- LiAlO2 (P41212): LAK lattice parameter a 5.183 angstrom, lattice constant c 6.244 angstrom; vs expt.: a = 5.168, c = 6.256 Å (single crystal, 298 K, single-crystal neutron diffraction)
- 1T-platinum disulfide: rev-vdW-DF2 E_form -0.41 eV/atom; vs expt.: formation enthalpy = -110.5 kJ/mol, or -0.3818 eV/atom (298 K)
- CaCuP2O7 (P21/c): PBE lattice parameter a 5.311 angstrom, b lattice parameter 8.147 angstrom, lattice constant c 13.444 angstrom, β angle 111.22 degrees
- NaCaB5O6(OH)6·5H2O (P-1): HSE06+D3 theoretical minimum vertical gap between the valence and conduction bands 7.17 eV
- OsO2 (P42/mnm): vdW-DF-cx net spin moment 0.00 μ_B/atom
- BaGa2Ge2O8 (P21/c): PBE0 theoretical electronic band gap 6.07 eV
- NiAs-type PtPb: LDA E_form -0.23 eV/atom; vs expt.: formation enthalpy = -69.39 kJ/mol, or -0.3596 eV/atom (high-temperature direct synthesis calorimetry)
- SbTeI (C2/m): r2SCAN mean atomic volume 37.8 A^3/atom; vs expt.: volume = 34.63 Å³/atom (diffraction)